r²SCAN+D3(BJ) gives VZr2S3Se3 (space group R3) a total magnetic moment per atom of 0.1 μB per atom.

PBEsol predicts that Co3Ni5 (space group I-4m2) has a volume per atom of 10 A^3/atom.

PBEsol gives HfCrN (space group P4/nmm, No. 129) a volume per atom of 12 A^3/atom.

r2SCAN predicts that La4TiPS2 (space group P2/m, No. 10) (remark: doubtful) has a max. atomic spin moment ms of 2.151 Bohr magnetons.

SevenNet-l3i5 (machine-learned potential) predicts that Co7Ni3 (space group C2/m, No. 12) has an E_f of 0.0 eV/atom.

r2SCAN predicts that SrAsF (space group Cmcm) (on the lattice of BaAsF) (remark: doubtful: the k-mesh, or the interpolation on it, may be too coarse) has a density of states within about 0.2 eV of the Fermi energy of 0.157 states/eV per atom.

r2SCAN predicts that Sc6ZnSe2 (space group P-62m) (on the lattice of Sc6ZnTe2) has a mean nearest-neighbour distance of 2.900 Å and a Se-site bond length averaged over the 9 nearest neighbours of 3.017 Å.

HSE06 gives CsKVF2Br4 (space group I-4m2, No. 119) (remark: doubtful) a me* of 8.92 m_0.

PET-MAD-S 1.6 (machine-learned potential) predicts that SnSi5C6 (space group P-4m2, No. 115) has a Hill-averaged shear modulus GH of 154.1 GPa, a VRH Young's modulus of 366.0 GPa, a stiffness matrix element C11 of 445.0 GPa, a stiffness matrix element C12 of 21.30 GPa, a stiffness matrix element C13 of 122.8 GPa and a stiffness matrix element C33 of 334.7 GPa.

LDA gives Ru2Al3 (space group I4/mmm, No. 139) ((001) plane strained biaxially by -1.5%, remaining dimensions unchanged) a density of states within about 0.2 eV of the Fermi energy of 0.276 states/eV per atom.

LDA gives Sn2GePb (space group I-42d, No. 122) a density of states within about 0.2 eV of the Fermi energy of 0.132 states/eV per atom.

CHGNet 0.3.0 (machine-learned potential) gives SiC2N4 (space group Pn-3m) (+3% biaxial strain in the (001) plane) an elastic strain energy of -1.818 meV atom⁻¹ and an average of the two in-plane principal stresses (tension taken as positive) of -0.435 GPa.

PET-OMat-S (machine-learned potential) gives VRe (space group Imma) a volume per atom of 14 A^3/atom.

HSE06 gives chalcopyrite LiInSe2 (space group I-42d) a theoretical minimum direct energy gap of 2.633 eV. As measured, LiInSe2 (Pna21) has a band gap of 2.83 eV (300 K, UV-vis-NIR transmission).

r2SCAN gives InGa6P7 (space group R3) a hole conductivity effective mass (directional harmonic mean) of 0.222 m_0.

MACE-MPA-0 (machine-learned potential) predicts that Hf3Ti2In3 (space group Immm, No. 71) has an E_f of -0.1 eV/atom.